DFT results

formula  symmetry  case  method  V/N [A^3/atom]  measured
SrCu4P2  R-3m, #166  -  HISS  15.9  -
La2O2Se  I4/mmm, #139  +1% biaxial strain in the (001) plane  PET-OMat-S (machine-learned potential)  21.1  unstrained La2O2Se (P-3m1): volume = 20.44 Å³/atom (diffraction)